Q: What does r2SCAN give for CoPdNi4 (space group Cmmm)?
A: The total magnetic moment per atom is 0.9 μB per atom.

Task: estimate the SOGGA result for CoPt7 (space group Fm-3m) (remark: doubtful).
Answer: total magnetic moment per atom 0.5 μB per atom

Task: estimate the PBEsol result for Fe8Co2GaSn (space group I4/mmm).
Answer: total magnetic moment per atom 1.6 μB per atom

Task: estimate the HSE06 result for Ti2Ag4Ni2B (space group I4/mmm) (same cell size and shape as Ti2Rh4Ni2B).
Answer: total magnetic moment per atom 0.5 μB per atom

Task: estimate the r2SCAN result for NiRhF6 (space group R-3) (biaxial ε∥ = -2.4%, (0001) plane).
Answer: total magnetic moment per atom 0.4 μB per atom

Task: estimate the LDA result for BaLa2Mn (space group R3m) (remark: doubtful: it relaxed to a cell whose proportions differ from the given one's by over 8%).
Answer: total magnetic moment per atom 0.0 μB per atom

Task: estimate the r2SCAN+rVV10 result for FeHCl6 (space group C2/m) (at 2 GPa).
Answer: total magnetic moment per atom 0.0 μB per atom

Q: What does LAK give for LiRuF6 (space group R-3)?
A: The total magnetic moment per atom is 0.4 μB per atom.

Task: estimate the HSE06 result for MnFe2In (space group Fm-3m) (remark: not the ground state).
Answer: total magnetic moment per atom 2.6 μB per atom

Task: estimate the PBEsol result for TaNi2Cu (space group I-4m2) (on the lattice of ZrNi2Cu).
Answer: total magnetic moment per atom 0.0 μB per atom

Q: What does LAK give for VSiC2 (space group Pmn21) (on the lattice of WSiC2)?
A: The total magnetic moment per atom is 0.2 μB per atom.

Q: What does LDA give for NbMnRuIr (space group F-43m) ((111) in-plane biaxial strain of +1%, no out-of-plane cell relaxation)?
A: The total magnetic moment per atom is 1.2 μB per atom.

Q: What does rVV10 give for AgNi2AlO4 (space group I-42m)?
A: The total magnetic moment per atom is 0.5 μB per atom.

Q: What does MS-B86bl give for IrAsO4 (space group I41md)?
A: The total magnetic moment per atom is 0.0 μB per atom.

In the lab, Fe3Sn (P63/mmc) shows a net moment of 1.7 μB/atom (at 2 K, by SQUID magnetometry, on a single crystal).
Q: What does r2SCAN give for D019 Fe3Sn (space group P6_3/mmc) (-1% uniaxial strain parallel to [1-100])?
A: The total magnetic moment per atom is 2.0 μB per atom.

Q: What does vdW-DF-C09 give for CuNiGe3O8 (space group Cm)?
A: The total magnetic moment per atom is 0.2 μB per atom.

Experiment gives unstrained Fe3Ge (Fm-3m) a saturation moment per atom of 1.323 μB (saturation magnetisation).
Task: estimate the PBEsol+SOC result for D03 Fe3Ge (uniaxial ε_[111] = +2.4%, ε⊥ = 0).
Answer: total magnetic moment per atom 1.5 μB per atom

Q: What does PBEsol+SOC give for NbCo5 (space group F-43m) (at 6 GPa)?
A: The total magnetic moment per atom is 0.9 μB per atom.

When Co2MnSn (Fm-3m) is measured, the saturation moment per atom is 1.258 μB (5 K, SQUID magnetometry).
Task: estimate the HSE06 result for Heusler Co2MnSn.
Answer: total magnetic moment per atom 1.9 μB per atom

Task: estimate the LDA result for RuCo2Ag (space group P3m1).
Answer: total magnetic moment per atom 0.8 μB per atom

Q: What does LDA+U give for SrCu3O4 (space group Cmmm) (remark: doubtful)?
A: The total magnetic moment per atom is 0.1 μB per atom.

Q: What does DD-r2SCANH give for Cs2KMoBr6 (space group Fm-3m) (same cell size and shape as Cs2KMoCl6)?
A: The total magnetic moment per atom is 0.3 μB per atom.

Q: What does AM05 give for MnTl12 (space group Im-3)?
A: The total magnetic moment per atom is 0.3 μB per atom.

Task: estimate the HSE06 result for Fe3Co4Ge (space group P4/mmm) (at a pressure of 8 GPa).
Answer: total magnetic moment per atom 2.0 μB per atom